{"compound": "Pd2SbTe", "space_group": "P-6m2", "method": "r²SCAN", "L* value": 85, "CIE 1976 a* coordinate": 2, "yellowness (b*)": 4, "C*": 4}
{"compound": "rhombohedral AlCr3Hf2", "space_group": "R-3m", "method": "r²SCAN", "ΔHf [eV/atom]": -0.1}
{"compound": "triclinic ZnPbBP2O9", "space_group": "P-1", "method": "r²SCAN", "average electron effective mass [m_e]": 21.00}
{"compound": "CaSiP2", "space_group": "C2/c", "method": "HSE", "calculated band gap [eV]": 1.6}
{"compound": "monoclinic OsRuCa2O6", "space_group": "P21/m", "method": "r²SCAN", "Ru 4d PDOS per atom integrated over occupied states": 6.2, "occupied Ru 4d band center relative to the Fermi level [eV]": -3.30, "Os 5d PDOS per atom integrated over occupied states": 5.5, "occupied Os 5d band center relative to the Fermi level [eV]": -4.77, "O 2p PDOS per atom integrated over occupied states": 5.0, "occupied O 2p band center relative to the Fermi level [eV]": -4.84}
{"compound": "orthorhombic ZnBa2S3", "space_group": "Pnma", "method": "r²SCAN+rVV10 shifted to the HSE06 gap", "static refractive index n(0)": 2.24, "ε∞": 5.03, "refractive index n (λ = 589 nm)": 2.34, "Δn(λ → ∞)": 0.043, "Δn(589 nm)": 0.052, "Abbe number (νd)": 17}
{"compound": "cubic AlZnPdTi", "space_group": "F-43m", "method": "r²SCAN", "stiffness coefficient c11 [GPa]": 161, "stiffness coefficient c12 [GPa]": 139, "stiffness coefficient c44 [GPa]": 87.0}
{"compound": "orthorhombic Sc2Si", "space_group": "Pnma", "method": "r²SCAN", "remark": "metallic, and in good metals electrons carry most of the heat", "Pugh ratio (K/G)": 1.69, "longitudinal wave velocity [km/s]": 6.88, "speed of sound (transverse waves) [km/s]": 3.96, "vm [km/s]": 4.39, "Debye temperature θD [K]": 478, "minimal lattice thermal conductivity (k_min) [W/(m K)]": 1.1}
{"compound": "monoclinic RuCu3Tl2F12", "space_group": "C2/m", "method": "r²SCAN", "total magnetic moment per atom [μB/atom]": 0.2}
{"compound": "triclinic C8H4Cl2N2S2", "space_group": "P-1", "method": "r²SCAN+rVV10", "avg. Bader charge (C) [e]": 0.23, "avg. Bader charge (H) [e]": 0.08, "avg. Bader charge (N) [e]": -1.35, "avg. Bader charge (S) [e]": 0.48, "avg. Bader charge (Cl) [e]": -0.20}
{"compound": "orthorhombic SnZn3Zr2", "space_group": "Fmmm", "method": "r²SCAN", "ρλ along the worst axis [×10⁻¹⁶ Ω m²]": 43.0}
{"compound": "rhombohedral GaCdSbSe", "space_group": "R3m", "method": "r²SCAN+rVV10", "stiffness coefficient c11 [GPa]": 92.1, "stiffness coefficient c12 [GPa]": 36.0, "stiffness coefficient c13 [GPa]": 32.2, "stiffness coefficient c33 [GPa]": 104, "stiffness coefficient c44 [GPa]": 20.0, "stiffness coefficient c14 [GPa]": -7.7}
{"compound": "monoclinic Gd4N2Se2S", "space_group": "C2/m", "method": "r²SCAN", "E_hull [meV/atom]": 0.0, "atomization energy per atom [eV/atom]": 5.84, "density [g/cc]": 6.81}
{"compound": "triclinic C8H20N6NiS2", "space_group": "P-1", "method": "r²SCAN+rVV10", "H 1s PDOS per atom integrated over occupied states": 0.6, "VBM-referenced center of mass of the occupied H 1s partial DOS [eV]": -6.31, "S 3p PDOS per atom integrated over occupied states": 4.4, "VBM-referenced center of mass of the occupied S 3p partial DOS [eV]": -2.91}
{"compound": "tetragonal Ir3RuZr2Si4", "space_group": "P-4m2", "method": "r²SCAN", "plasma energy [eV]": 3.93, "vF,rms [×10⁵ m/s]": 4.89, "ρλ [×10⁻¹⁶ Ω m²]": 16.1, "ωp,min [eV]": 2.48, "maximum plasma frequency [eV]": 4.48, "ρλ along the most favorable axis [×10⁻¹⁶ Ω m²]": 12.3}
{"compound": "orthorhombic Cu4BaGe2", "space_group": "Cmmm", "method": "r²SCAN", "wavelength of the dip in reflectivity [nm]": 680, "reflectance at the local minimum of the reflection spectrum [%]": 48}
{"compound": "rhombohedral TaHPo2", "space_group": "R3m", "method": "HSE", "calculated band gap [eV]": 1.4}
{"compound": "Zr6Ni20P13", "space_group": "P-6", "method": "r²SCAN", "Ni–P nearest-neighbor distance [angstrom]": 2.13, "Zr–P nearest-neighbor distance [angstrom]": 2.76}
{"compound": "monoclinic SnCoLi2O4", "space_group": "P2/m", "method": "HSE", "calculated min. direct gap [eV]": 3.44, "bandgap calculated with spin–orbit coupling (SOC) [eV]": 3.44}
{"compound": "tetragonal HfMgLi2O4", "space_group": "I-4m2", "method": "r²SCAN", "electric field gradient Vzz at Mg [×10²¹ V/m²]": 0.80, "ηQ(Mg)": 0.00, "Mg NQCC (absolute value) [MHz]": 3.83, "highest ν_NQR(Mg) [MHz]": 1.15, "electric field gradient Vzz at Hf [×10²¹ V/m²]": -18.9, "ηQ(Hf)": 0.00}
{"compound": "cubic GaMg2Li", "space_group": "Fm-3m", "method": "r²SCAN", "plasma energy [eV]": 3.84, "vF,rms [×10⁵ m/s]": 6.76, "ρλ [×10⁻¹⁶ Ω m²]": 23.8}
{"compound": "hexagonal Ga2FeHf6", "space_group": "P-62m", "method": "r²SCAN", "electric field gradient Vzz at Fe [×10²¹ V/m²]": 8.38, "ηQ(Fe)": 0.03, "electric field gradient Vzz at Ga [×10²¹ V/m²]": 9.49, "ηQ(Ga)": 0.01, "Ga NQCC (absolute value) [MHz]": 39.2, "highest ν_NQR(Ga) [MHz]": 19.6}
{"compound": "tetragonal SnRu5Sc4", "space_group": "P4/mmm", "method": "r²SCAN", "remark": "metallic, and in good metals electrons carry most of the heat", "Pugh ratio (K/G)": 2.23, "longitudinal wave velocity [km/s]": 5.61, "speed of sound (transverse waves) [km/s]": 2.97, "vm [km/s]": 3.32, "Debye temperature θD [K]": 390, "minimal lattice thermal conductivity (k_min) [W/(m K)]": 1.0}
{"compound": "rhombohedral InBiS2", "space_group": "R3m", "method": "r²SCAN+rVV10", "E_hull [meV/atom]": 181, "atomization energy per atom [eV/atom]": 3.24, "density [g/cc]": 6.02, "ΔHf (incl. SOC) [eV/atom]": -0.322}
{"compound": "rhombohedral Ga2CaP2", "space_group": "R-3m", "method": "r²SCAN", "Ga NQCC (absolute value) [MHz]": 26.6, "highest ν_NQR(Ga) [MHz]": 13.3, "electric field gradient Vzz at P [×10²¹ V/m²]": -3.47, "ηQ(P)": 0.00}
{"compound": "hexagonal Ni12Mg2Si7", "space_group": "P-6", "method": "r²SCAN", "⟨V_Bader⟩(Mg) [Å3]": 5.6, "⟨V_Bader⟩(Ni) [Å3]": 12.6, "⟨V_Bader⟩(Si) [Å3]": 13.0}
{"compound": "orthorhombic ZrCuCsSe3", "space_group": "Cmcm", "method": "r²SCAN+rVV10", "electric field gradient Vzz at Cs [×10²¹ V/m²]": 8.01, "ηQ(Cs)": 0.74, "Cs NQCC (absolute value) [MHz]": 0.664, "highest ν_NQR(Cs) [MHz]": 0.134, "electric field gradient Vzz at Cu [×10²¹ V/m²]": 1.15, "ηQ(Cu)": 0.34}
{"compound": "Fr2CrSe2", "space_group": "Ibam", "method": "r²SCAN+rVV10", "electron DOS effective mass [m_e]": 9.9, "conduction band effective density of states Nc at 300 K [cm⁻³]": 7.9e+20, "ΔE to next CB (same spin) [eV]": 0.46, "effective mass of holes [m_e]": 7.9, "mdh* [m_e]": 8.6, "300 K effective density of valence-band states NV [cm⁻³]": 6.3e+20}
{"compound": "orthorhombic Pu2CuKS4", "space_group": "Cmcm", "method": "r²SCAN shifted to the HSE06 gap", "static refractive index n(0)": 2.62, "ε∞": 6.85, "refractive index n (λ = 589 nm)": 3.10, "Δn(λ → ∞)": 0.208, "Δn(589 nm)": 1.240, "lowest photon energy with direct absorption coefficient α_dir ≥ 1 μm⁻¹ [eV]": 1.47}
{"compound": "tetragonal SrSeO4", "space_group": "I41/a", "method": "r²SCAN", "average volume per atom [Å³ per atom]": 14, "experiment": "SrSeO4 (P21/c): volume = 14.52 Å³/atom (diffraction)"}
{"compound": "Ba2Pd6BAs", "space_group": "R-3m", "method": "r²SCAN", "Ba 5p PDOS per atom integrated over occupied states": 6.0, "occupied Ba 5p band center relative to the Fermi level [eV]": -13.44, "Pd 4d PDOS per atom integrated over occupied states": 9.4, "occupied Pd 4d band center relative to the Fermi level [eV]": -2.93, "B 2p PDOS per atom integrated over occupied states": 2.5, "occupied B 2p band center relative to the Fermi level [eV]": -4.17}
{"compound": "monoclinic Bi2Mg", "space_group": "C2/m", "method": "r²SCAN+rVV10", "Bi 6s PDOS per atom integrated over occupied states": 1.9, "occupied Bi 6s band center relative to the Fermi level [eV]": -10.96, "Bi 6p PDOS per atom integrated over occupied states": 3.6, "occupied Bi 6p band center relative to the Fermi level [eV]": -2.70}